First-principles data

## Ge (P3̄m1, No. 164), neutral interstitial oxygen (Oᵢ), 36-atom supercell at +1.5% (0001) epitaxial strain
DFT (PBEsol) results
largest shift of a host atom: 0.419 Å

## rhombohedral LaAlO₃ (R3̄c, No. 167), yttrium replacing lanthanum (Y_{La}), 1 out of 8
hybrid DFT (HSE06) results
calculated widest gap near the Fermi level: 5.716 eV
calculated gap between filled and empty levels: 5.716 eV
measured: undoped LaAlO3 (R-3c): band gap = 5.6 eV (single crystal, optical measurement)

## Pt₂GeSi (Pmc2₁, No. 26)
PET-MAD-S 1.6 (machine-learned potential) results
remark: without LO-TO splitting
highest zone-center phonon: 360 cm-1

## (010)-oriented HfTi₃N₂ surface (Amm2, No. 38), thickness t = 3.5 Å
DFT (r2SCAN) results
density of states within about 0.2 eV of the Fermi level: 0.830 states/eV per atom

## (110)-oriented ZrTiO₄ surface (C2/m, No. 12), thickness t = 7.4 Å
DFT (r2SCAN) results
surface energy: 0.79 J/m2

## Ti₈AlVC₃N₃ (P3m1, No. 156)
DFT (PBEsol) results
remark: doubtful: it includes the strain energy of another functional's geometry
formation energy: -1.14 eV/atom

## vacancy-ordered double perovskite Cs2WCl6 (Fm-3m), (111) surface, 12.2 Å film
DFT (PBEsol) results
remark: doubtful: the average over energy may be far from the value at the Fermi level itself, and can even change the other way
density of states within about 0.2 eV of the Fermi level: 1.507 states/eV per atom

## Mg₂ZnCl₆ (C2/m, No. 12), two-dimensional structure, 1 ML
PBE+D3(BJ) results
mean distance to the nearest neighbour: 2.487 Å
height between the outermost atoms: 2.780 Å
lattice constant a: 3.593 Å
lattice constant b: 18.65 Å